Formula & Space group & Theory & Remark & Result & measured \\
\hline
PtSnTe & Pca21 & hybrid DFT (HSE06) & - & theoretical smallest valence-to-conduction band separation at the same k-point 0.38 eV & - \\
CdTe & I41md & r²SCAN+D4 & - & theoretical bandgap 0.00 eV & CdTe (F-43m): band gap = 1.51 eV (single crystal, 300 K, optical absorption) \\
Br$_4$F$_2$Rb$_2$Ta & C2/m, monoclinic & r²SCAN+rVV10 & - & magnetic moment 0.00 μB/atom & - \\
O$_5$Sr$_3$V & P4/mmm, tetragonal & r²SCAN+U & the magnetic order is undecided & max. atomic moment 0.81 Bohr magnetons; μ$_{0M}$ 0.09 T; unsigned degree of spin polarisation at E$_F$ 100 %; lowest energy among non-FM spin configurations, referenced to FM 0.0 meV per magnetic atom & - \\
HoN$_3$W & Pnma, orthorhombic & DFT-PBE & - & atomic volume 11.9 Å^3/atom & - \\
BaF$_{12}$P$_2$ & Pa$\bar{3}$, cubic & r²SCAN+rVV10 & - & atomic volume 13.7 Å^3/atom & - \\
AsMn$_2$PoRb & P4/nmm, tetragonal & DFT (r2SCAN) & - & ΔE$_f$ -0.58 eV/atom & - \\
KMnPO4·H2O & Pmn21 & r²SCAN+U+rVV10 & - & atomic volume 11.3 Å^3/atom & - \\
B$_2$BaMoO$_6$ & P$\bar{1}$, triclinic & r²SCAN+U & - & theoretical bandgap 1.51 eV & - \\
Be$_2$ClI$_3$ & C2, monoclinic & r²SCAN+rVV10 & - & B$_0$ 16 GPa & - \\
Cs$_2$KP$_7$ & P1, triclinic & r²SCAN+rVV10 & - & atomic volume 31.5 Å^3/atom & - \\
CaClNSr & P2$_1$/m, monoclinic & r²SCAN+rVV10 & - & magnetic moment 0.00 μB/atom & - \\